{"formula": "thortveitite-type In2Ge2O7", "sg": "C2/m", "xc": "G₀W₀@r2SCAN", "offset of the lowest direct bandgap above the fundamental bandgap in one-shot GW before excitonic corrections [eV]": 0.00}
{"formula": "TaNbSe", "sg": "P4/nmm, No. 129", "xc": "the Boltzmann equation for a metal (r2SCAN, scaled by Ziman's formula, with PBEsol's spin-orbit correction)", "Ziman resistivity ρe-ph at T = 77 K (r²SCAN plus SOC correction, if any) [micro-ohm cm]": 17.39}
{"formula": "Zn5SeS4", "sg": "I-4, No. 82", "xc": "a learned potential, harmonic, on a structure that the potential relaxed and DFT didn't", "wavenumber of the lowest-lying q = 0 optical phonon computed with an ML potential (negative for an unstable mode) [cm^-1]": 90, "maximum phonon frequency at Γ from a machine-learned interatomic potential (no NAC) [cm^-1]": 340, "minimum phonon frequency over cell-doubling q-points with a machine-learned interatomic potential (negative values denote imaginary frequencies) [cm^-1]": 59, "largest imaginary phonon frequency from a machine-learning potential (given as negative, 0 if none) [cm^-1]": 0, "MLIP maximum phonon frequency [cm^-1]": 354, "average phonon frequency from a machine-learning interatomic potential [cm^-1]": 206}
{"formula": "Ta2Ni3Si", "sg": "P63/mmc", "xc": "r2SCAN", "⟨ε2^inter⟩ (λ = 800–2500 nm)": 41.9, "mean absorption cross section per unit volume of a small sphere in water at wavelengths from 700 to 1350 nm [μm² per μm³]": 3.8, "mean absorption cross section per unit volume of a small sphere in water at wavelengths from 400 to 700 nm [μm² per μm³]": 13.1}
{"formula": "beta-Ga2O3", "sg": "C2/m", "xc": "HSE06 with spin-orbit coupling where it matters, averaged at 300 K, over all directions", "⟨mh*⟩ (HSE06) [m0]": 3.12}
{"formula": "Ba2AlV2F11", "sg": "P32", "xc": "HSE06, on the structure from r2SCAN+U, of the electrons alone, at long wavelengths", "birefringence magnitude": 0.006, "refractive index": 1.519}
{"formula": "MnFe5Co6 (001)", "sg": "Immm, No. 71", "xc": "r2SCAN", "surface energy [J/m2]": 2.70}
{"formula": "MoAlB MAB phase", "xc": "r2SCAN", "formation enthalpy [eV/atom]": -0.49, "measured": "formation enthalpy -132 kJ/mol, or -0.456 eV/atom (layered orthorhombic MoAlB, ceramic, 298 K, thermal analysis and calorimetry with literature data for MoB and Al)"}
{"formula": "TiB", "sg": "Pnma", "xc": "r2SCAN", "r.m.s. velocity on the Fermi surface [10⁵ m/s]": 4.19, "ħω_p,a [eV]": 3.32, "b-axis plasma frequency [eV]": 5.95, "plasma frequency for light polarized along c [eV]": 3.59}
{"formula": "MnMoN2", "sg": "Pbcm, No. 57", "xc": "r2SCAN", "Λ at κ_cum/κL = 0.5 (r2SCAN phonon BTE, 300 K) [nm]": 19.8, "4ph scattering rate Γ_4ph normalised by the total rate for heat-carrying modes at 300 K (BTE with r2SCAN force constants) [%]": 14.7, "relative increase in r²SCAN κ_lat at T = 300 K on removing phonon-isotope scattering [%]": 7.5}
{"formula": "BaAsF", "sg": "Cmcm", "xc": "r2SCAN+rVV10", "D_calc [g/cm³]": 5.42, "E_compound − E_competing phases [meV per atom]": -20, "cohesion energy [eV/atom]": 4.68, "DOS at EF [per eV per atom]": 0.18}
{"formula": "Ge4TeSe3", "sg": "R3m", "xc": "G0W0 with spin-orbit coupling", "computed band gap Eg [eV]": 0.31}
{"formula": "tantalum orthoborate", "sg": "I4_1/amd, No. 141", "xc": "rev-vdW-DF2", "D_calc [g/cm³]": 7.91, "E_compound − E_competing phases [meV per atom]": -77, "measured": "density 7.86 g/cm³ (behierite)"}
{"formula": "BaLaCuTe3", "sg": "Pnma, No. 62", "xc": "HSE06", "computed minimum direct energy gap [eV]": 1.39, "computed SOC-corrected band gap [eV]": 1.14}
{"formula": "Ca2P2Se6", "sg": "P21/c", "xc": "HSE06", "computed minimum direct energy gap [eV]": 3.19}
{"formula": "Ba2In2Bi3", "sg": "Cmcm", "xc": "r2SCAN", "volume [Å³ per atom]": 36.8}
{"formula": "YPtAl", "sg": "Pnma, No. 62", "xc": "r2SCAN, from the Fermi surface", "direction-averaged plasma frequency [eV]": 3.56}
{"formula": "Cu2MgSiTe4", "sg": "I-42m, No. 121", "xc": "HSE06", "computed minimum direct energy gap [eV]": 1.67, "computed SOC-corrected band gap [eV]": 1.43, "D_calc [g/cm³]": 5.11, "E_compound − E_competing phases [meV per atom]": -2}
{"formula": "TlI-type stannous sulfide (010)", "xc": "r2SCAN+rVV10", "surface energy [J/m2]": 0.26}
{"formula": "CuIn2PS2", "sg": "I-4m2, No. 119", "xc": "r2SCAN+rVV10", "B0 [GPa]": 74}
{"formula": "TiIn", "sg": "P4/mmm, No. 123", "xc": "r2SCAN", "formation enthalpy [eV/atom]": -0.26}
{"formula": "Y3GaS6", "sg": "Cmc21", "xc": "r2SCAN+rVV10", "r2SCAN-BTE κl ∥ a at 300 K [W/(m·K)]": 4.45, "lattice thermal cond. κ_latt ∥ b (T = 300 K, r2SCAN, Boltzmann eq.) [W/(m·K)]": 3.24, "lattice thermal conductivity along the c axis at 300 K (BTE, r2SCAN) [W/(m·K)]": 4.52, "Λ at κ_cum/κL = 0.5 (r2SCAN phonon BTE, 300 K) [nm]": 60.8, "isotopically pure average lattice thermal conductivity at 300 K (r2SCAN, BTE) [W/(m·K)]": 4.08, "4ph scattering rate Γ_4ph normalised by the total rate for heat-carrying modes at 300 K (BTE with r2SCAN force constants) [%]": 4.2}
{"formula": "Y3Se2S (103)", "sg": "Immm, No. 71", "xc": "r2SCAN+rVV10", "WF [eV]": 2.62}
{"formula": "Ba2Zn", "sg": "I4/mmm, No. 139", "xc": "linear response in r2SCAN", "r2SCAN electron-phonon coupling constant λ including any spin-orbit correction": 0.50}